Calculated properties

PBE run on trigonal Cd4As2S (No. 156), -2% biaxial strain in the (0001) plane finished: cell volume per atom = 29.4 Å^3/atom
rev-vdW-DF2 run on γ-germanium(II) telluride finished: cell volume per atom = 27.0 Å^3/atom; vs observed: GeTe (Fm-3m): volume = 26.81 Å³/atom (diffraction)